- In5Ga3TeSe7 in Pm, arsenic dopant on a selenium site (AsSe) (site 1 of 7), 7.14% As doping: HSE06+D3(BJ) theoretical largest spacing between adjacent energy levels near the Fermi level 0.786 eV, theoretical E_gap (HOMO-LUMO) 0.000 eV
- Al6PAs4Sb in Pm, neutral aluminum vacancy (VAl) (next to 3 As and 1 Sb), cell size N_atoms = 24: HSE12 (remark: doubtful) theoretical largest spacing between adjacent energy levels near the Fermi level 0.737 eV, total magnetization of the cell 0.996 μB, highest spin moment of any atom 0.283 μB
- Ga7As2Sb5 in I-4m2: r²SCAN theoretical largest spacing between adjacent energy levels near the Fermi level 0.378 eV, theoretical E_gap (HOMO-LUMO) 0.378 eV
- Zn2SeTe in I-42d, Bi substituting for Te, 1 in 8: r²SCAN theoretical largest spacing between adjacent energy levels near the Fermi level 1.343 eV, theoretical E_gap (HOMO-LUMO) 0.000 eV; vs experiment: undoped ZnSe0.5Te0.5 (alloy, F-43m): band gap 2.3 eV
- monoclinic In2Ge2O7, chromium dopant on an indium site (CrIn), 1-in-6 replacement: B3LYP theoretical largest spacing between adjacent energy levels near the Fermi level 3.431 eV, theoretical E_gap (HOMO-LUMO) 3.431 eV, total magnetization of the cell 3 μB, highest spin moment of any atom 2.613 μB; vs experiment: undoped In2Ge2O7 (C2/m): band gap 4.43 eV
- MgGeNb2O8 in Cm, neutral oxygen vacancy (VO) (site 4 of 8), cell size N_atoms = 36: HSE theoretical largest spacing between adjacent energy levels near the Fermi level 3.136 eV, theoretical E_gap (HOMO-LUMO) 1.637 eV
- ScZn3InO6 in R3m, neutral Zn vacancy (site 3 of 3), 33-atom cell: SOGGA theoretical largest spacing between adjacent energy levels near the Fermi level 1.500 eV, theoretical E_gap (HOMO-LUMO) 0.000 eV
- Ga7Te10 in R32, zirconium dopant on a gallium site (ZrGa) (site 1 of 3), 1-in-14 replacement: HSE (remark: doubtful) theoretical largest spacing between adjacent energy levels near the Fermi level 0.941 eV, theoretical E_gap (HOMO-LUMO) 0.941 eV
- VAl4O7 in Cmcm: HSE theoretical largest spacing between adjacent energy levels near the Fermi level 2.321 eV, theoretical E_gap (HOMO-LUMO) 2.321 eV, highest spin moment of any atom 2.434 μB
- Ga3Al3P5Sb in Cm: GGA-PBEsol (remark: doubtful: it relaxed to a cell whose proportions differ from the given one's by over 8%) theoretical largest spacing between adjacent energy levels near the Fermi level 0.694 eV, theoretical E_gap (HOMO-LUMO) 0.694 eV
- K4H3F in Pm-3m: DSH theoretical largest spacing between adjacent energy levels near the Fermi level 6.482 eV, theoretical E_gap (HOMO-LUMO) 6.482 eV
- Zr3Ge2SiN8 in Imm2, neutral Si interstitial, 28-atom cell: HISS (remark: doubtful: the cells may differ in a second way, such as a distortion that only some of them made, so their differences needn't come from the stated change) theoretical largest spacing between adjacent energy levels near the Fermi level 1.724 eV, theoretical E_gap (HOMO-LUMO) 1.724 eV
- GeSi5 in P2: HSE theoretical largest spacing between adjacent energy levels near the Fermi level 1.058 eV, theoretical E_gap (HOMO-LUMO) 1.058 eV
- SrSi2-type BaSi2, europium dopant on a barium site (EuBa), 1-in-8 replacement: HSE theoretical largest spacing between adjacent energy levels near the Fermi level 0.399 eV, theoretical E_gap (HOMO-LUMO) 0.399 eV, total magnetization of the cell 7 μB, highest spin moment of any atom 6.720 μB; vs experiment: undoped BaSi2 (orthorhombic BaSi2 type, Pnma): band gap 1.3 eV (300 K, indirect)
- ZnS in P3m1, titanium dopant on a zinc site (TiZn) (site 3 of 8), 1-in-24 replacement: vdW-DF2 theoretical largest spacing between adjacent energy levels near the Fermi level 1.772 eV, theoretical E_gap (HOMO-LUMO) 0.000 eV; vs experiment: undoped ZnS (phase not stated): band gap 3.67 eV (bulk)
- Sc3In2Al3N8 in R3m, cadmium dopant on an indium site (CdIn) (site 2 of 2), 25% Cd doping: HSE (remark: doubtful: the moment doesn't fit the electron count, so bands are partly filled on this k-mesh) theoretical largest spacing between adjacent energy levels near the Fermi level 0.653 eV, theoretical E_gap (HOMO-LUMO) 0.000 eV, total magnetization of the cell 0.750 μB, highest spin moment of any atom 0.637 μB
- MoBr4 in C2/m, selenium dopant on a bromine site (SeBr) (site 1 of 3), 1-in-24 replacement: HSEsol theoretical largest spacing between adjacent energy levels near the Fermi level 0.593 eV, theoretical E_gap (HOMO-LUMO) 0.593 eV, total magnetization of the cell 5 μB, highest spin moment of any atom 1.057 μB
- Mg3BN3 in P4/mmm: evGW0@r2SCAN theoretical largest spacing between adjacent energy levels near the Fermi level 1.025 eV, theoretical E_gap (HOMO-LUMO) 1.025 eV
- Ca2LaTaO6 in R-3, neutral lanthanum on the calcium site (LaCa), cell size N_atoms = 30: DD-PBE0 theoretical largest spacing between adjacent energy levels near the Fermi level 4.138 eV, theoretical E_gap (HOMO-LUMO) 1.890 eV, total magnetization of the cell 1 μB, highest spin moment of any atom 0.414 μB
- Ca2VMnO7 in Cm, neutral oxygen vacancy (Vac_O) (site 1 of 5), cell size N_atoms = 33: HSE theoretical largest spacing between adjacent energy levels near the Fermi level 2.766 eV, theoretical E_gap (HOMO-LUMO) 2.766 eV, total magnetization of the cell 8 μB, highest spin moment of any atom 2.468 μB
- 1T-TiS2, rhodium dopant on a titanium site (RhTi), 1-in-9 replacement: HSE06+D3(BJ) theoretical largest spacing between adjacent energy levels near the Fermi level 0.661 eV, theoretical E_gap (HOMO-LUMO) 0.000 eV; vs experiment: TiS2 (P-3m1): band gap 0.3 eV (give or take 0.1, an indirect gap, at an unstated temperature, by angle-resolved photoemission, on a nearly stoichiometric sample)
- Li2PbGeCl6 in R3, antimony dopant on a germanium site (SbGe), 1-in-4 replacement: HSE theoretical largest spacing between adjacent energy levels near the Fermi level 2.882 eV, theoretical E_gap (HOMO-LUMO) 0.592 eV, total magnetization of the cell 1 μB, highest spin moment of any atom 0.574 μB
- chalcopyrite AgAlSe2 in I-42d, iron dopant on an aluminum site (FeAl), 1-in-8 replacement: r2SCAN+rVV10 theoretical largest spacing between adjacent energy levels near the Fermi level 0.822 eV, theoretical E_gap (HOMO-LUMO) 0.822 eV; vs experiment: undoped AgAlSe2 (I-42d): band gap 2.55 eV
- Mg3CdZn4O8 in P3m1: r2SCAN+D3(BJ) theoretical largest spacing between adjacent energy levels near the Fermi level 1.054 eV, theoretical E_gap (HOMO-LUMO) 1.054 eV